First-principles data

## 2H ε-gallium(II) selenide, +1.2% uniaxial strain along [11-20]
PET-OMAD-S+D3(BJ) (machine-learned potential) results
mean atomic volume: 23.0 Å^3/atom
lab value: unstrained GaSe (P-6m2): volume 24.14 Å³/atom (diffraction)

## Ga2AlAs3 (space group Imm2), +1% uniaxial strain along [010]
PBE+D4 results
mean atomic volume: 22.9 Å^3/atom

## MgCdZn$_{2}$O$_{4}$ (space group Amm2), -0.75% uniaxial strain along [010]
PBE+D4 results
mean atomic volume: 13.8 Å^3/atom

## SrSnSi$_{2}$ (space group P4/mmm), at 0.5 GPa
PET-OMat-S (machine-learned potential) results
mean atomic volume: 22.7 Å^3/atom

## antiperovskite La$_{3}$InN, -1% biaxial strain in the (001) plane
PBEsol results
mean atomic volume: 25.6 Å^3/atom
lab value: unstrained La3InN (Pm-3m): volume 26.96 Å³/atom (diffraction)

## Pt$_{2}$PdNiSi$_{4}$ (space group Pm), -1.2% biaxial strain in the (100) plane
MACE-MPA-0 (machine-learned potential) results
mean atomic volume: 14.2 Å^3/atom

## Zn$_{4}$S$_{2}$SeTe (space group P3m1)
MACE-MPA-0 (machine-learned potential) results
mean atomic volume: 23.3 Å^3/atom

## germanium(IV) sulfide (space group I$\bar{4}$2d), +3% uniaxial strain along [110]
PBE results
mean atomic volume: 25.8 Å^3/atom
lab value: unstrained GeS2 (I-42d): volume 22.88 Å³/atom (diffraction)

## CsVOF$_{3}$ (space group Pbam)
PBE+U results
mean atomic volume: 18.7 Å^3/atom
lab value: volume 17.16 Å³/atom (150 K, diffraction)

## Ta$_{3}$NiGa$_{2}$B (space group Fd$\bar{3}$m)
PBE results
mean atomic volume: 14.4 Å^3/atom

## CsGeI3 (space group R3m), +0.5% biaxial strain in the (11-20) plane
PBEsol results
mean atomic volume: 41.7 Å^3/atom
lab value: unstrained CsGeI3 (R3m): volume 42.79 Å³/atom (293 K, diffraction)

## Bi2Te2Se (space group R3m), +0.8% uniaxial strain along [1-100]
PBE+D3(BJ) results
mean atomic volume: 31.7 Å^3/atom